DFT results

According to DFT-PBEsol, tetragonal Fe3CoMn2 (space group P4/mmm) (under 10 GPa pressure) (remark: doubtful) has a dilatation ΔV/V of -3.990 %.
According to HSE06+D3, orthorhombic CuC2N3 (space group Cmcm) ((001) in-plane biaxial strain of +2%) (remark: doubtful: two programs disagree under rVV10) has a unit-cell parameter c of 15.57 angstrom. Experiment gives CuC2N3 (Cmcm) a = 3.563, b = 6.111, c = 15.259 Å (293 K, powder X-ray diffraction, on the paper's own axes).